{"compound": "WMo3Se7Te", "space_group": "Pm", "system": "neutral W-on-Mo antisite (next to 6 Se), 24-atom cell, from the pure elements", "method": "rVV10", "ΔE_f [eV]": 0.4}
{"compound": "Ti2WTa2C5", "space_group": "R-3m", "system": "neutral Ti vacancy, 40-atom cell", "method": "r2SCAN+SOC", "DOS near E_F (about ±0.4 eV) [states/eV per atom]": 0.294}
{"compound": "Cd3Hg2S4Te", "space_group": "#44", "system": "neutral mercury monovacancy (next to 4 S), pure-element reservoirs, 30-atom supercell", "method": "HSE06", "remark": "doubtful: it includes the strain energy of another functional's geometry", "ΔE_f [eV]": 3.4}
{"compound": "(100) NbPtPd4 surface", "space_group": "#65", "system": "3.9-Å-thick slab", "method": "PET-OMat-S (machine-learned potential)", "surface energy γ [J/m2]": 1.8}
{"compound": "Sc6MnGa5", "space_group": "Immm", "method": "PBEsol", "volume per atom [Å^3/atom]": 18}
{"compound": "CaLaYAg", "space_group": "P4mm", "system": "(110) surface, 10.2 Å film", "method": "PBEsol", "work function φ [eV]": 3.0}
{"compound": "FeBiSbF8", "space_group": "#8", "method": "PET-OMat-S (machine-learned potential)", "volume per atom [Å^3/atom]": 15}
{"compound": "NiCu3", "system": "film with its surfaces parallel to the (001) planes, ~13 Å slab cut parallel to {10-10} of the hexagonal parent structure, with In occupying the outermost Cu sites", "method": "PBEsol", "work function φ [eV]": 4.2}
{"compound": "CaSiF6", "space_group": "#225", "system": "neutral calcium monovacancy, 32-atom supercell", "method": "LDA", "net μ_spin per cell [μ_B]": 2, "maximum site-projected spin moment [μ_B]": 0.192}
{"compound": "(100) Mg2LaInSi surface", "space_group": "#107", "system": "8.8-Å-thick slab", "method": "r²SCAN", "surface energy γ [J/m2]": 1.1}
{"compound": "Y2OBr2", "space_group": "#12", "system": "2D sheet, 2 layers thick", "method": "LDA", "DOS near E_F (about ±0.2 eV) [states/eV per atom]": 0.668}
{"compound": "CaY4Pt5", "system": "(101) film, about 10 Å thick ({510} on the underlying cubic axes), with Ni for the outermost Pt", "method": "PBEsol", "DOS near E_F (about ±0.2 eV) [states/eV per atom]": 0.607}
{"compound": "Ag2GaAlTe4", "space_group": "Fmm2", "method": "GW (G₀W₀@r2SCAN)", "calculated band-gap energy [eV]": 1.0}
{"compound": "ordered Rb0.5Li0.5Br", "space_group": "#71", "method": "PET-OMAD-S (machine-learned potential)", "volume per atom [Å^3/atom]": 31, "lab value": "Rb0.5Li0.5Br (Cmcm): volume 31.56 Å³/atom (diffraction)"}
{"compound": "famatinite-type In0.25Ga0.75N", "system": "neutral gallium antisite on the indium site, pure-element reservoirs, 32-atom supercell", "method": "BLYP", "remark": "doubtful: it includes the strain energy of another functional's geometry", "ΔE_f [eV]": -1.7}
{"compound": "Ca2Sc2Sb2P", "space_group": "#139", "method": "PBEsol", "DOS near E_F (about ±0.4 eV) [states/eV per atom]": 0.667}
{"compound": "(010) ordered AlAs0.5Sb0.5 surface", "space_group": "#26", "system": "21.7-Å-thick slab", "method": "optB88-vdW", "E_vac − E_VBM [eV]": 4.8}
{"compound": "(010) TiPt2 surface", "space_group": "#71", "system": "5.7-Å-thick slab", "method": "r²SCAN", "surface energy γ [J/m2]": 2.7}
{"compound": "Ti5Te4", "space_group": "#87", "method": "GAM", "DOS near E_F (about ±0.4 eV) [states/eV per atom]": 0.777}
{"compound": "BeV2O6", "space_group": "#5", "system": "neutral oxygen monovacancy (site 1 of 3), 36-atom supercell", "method": "PBEsol+DMFT", "largest long-lived d-shell local moment in the paramagnetic state [μ_B]": 1.915, "largest unscreened (instantaneous) d-shell local moment [μ_B]": 2.252}
{"compound": "MgZn7SeTe7", "space_group": "#25", "method": "r²SCAN", "direction-averaged hole mass m_h (harmonic mean) [m0]": 0.253, "Hill-averaged shear modulus G_H [GPa]": 23.78, "isotropic Young's modulus in the Voigt–Reuss–Hill (VRH) scheme [GPa]": 61.50, "enthalpy of mixing ΔH_mix from the Pmm2 end members Mg8SeTe7 and Zn8SeTe7 [meV per atom]": -7.945, "Poisson's ratio (Voigt–Reuss–Hill average)": 0.293, "isotropic aggregate V_P [km s⁻¹]": 3.908}
{"compound": "Na2CuN", "space_group": "#123", "method": "RPA@r2SCAN", "remark": "doubtful: the cell and its end members may not have kept one structure", "enthalpy of mixing ΔH_mix from the Pm-3m end members Cu3N and Na3N [meV per atom]": -176.8}
{"compound": "ZrZn3", "space_group": "#194", "system": "substitutional tungsten impurity at the zirconium site, 1/6 substitution", "method": "r2SCAN+SOC", "ΔE_sub [eV]": 2.6}
{"compound": "(100) HfPd2Cu surface", "space_group": "#139", "system": "3.9-Å-thick slab", "method": "HSE06", "remark": "doubtful", "DOS near E_F (about ±0.2 eV) [states/eV per atom]": 0.717}
{"compound": "NaSrCuF6", "space_group": "#149", "system": "neutral argon at an interstitial site, pure-element reservoirs, 27-atom supercell", "method": "PBEsol", "ΔE_f [eV]": 1.2}
{"compound": "Pd8Zn2P", "space_group": "#123", "system": "neutral phosphorus monovacancy, 44-atom supercell", "method": "HSE06", "DOS near E_F (about ±0.4 eV) [states/eV per atom]": 0.503}
{"compound": "MgRuO4", "space_group": "P2/c", "method": "BEEF-vdW", "remark": "doubtful: it includes the strain energy of another functional's geometry", "formation energy per atom [eV/atom]": -1.5}
{"compound": "Ca2RhZn3", "space_group": "#194", "method": "LDA", "DOS near E_F (about ±0.4 eV) [states/eV per atom]": 0.509}
{"compound": "Nb3V2CN4", "space_group": "P3m1", "system": "Bi substituting for Nb (site 1 of 3), 1 in 12", "method": "PET-OMAD-S (machine-learned potential)", "ΔE_sub [eV]": 6.8}
{"compound": "BaCaGa", "space_group": "#129", "method": "rVV10", "DOS near E_F (about ±0.2 eV) [states/eV per atom]": 1.687}
{"compound": "Mg2Au3Ag2Hg2", "space_group": "#8", "method": "PBEsol", "remark": "doubtful: the cell and its end members may not have kept one structure", "enthalpy of mixing ΔH_mix from the C2/m end members Mg2Au3Ag4 and Mg2Au3Hg4 [meV per atom]": -19.38}
{"compound": "BaPtCu", "space_group": "#187", "system": "neutral platinum antisite on the copper site, 24-atom supercell", "method": "HSE06", "DOS near E_F (about ±0.4 eV) [states/eV per atom]": 0.295}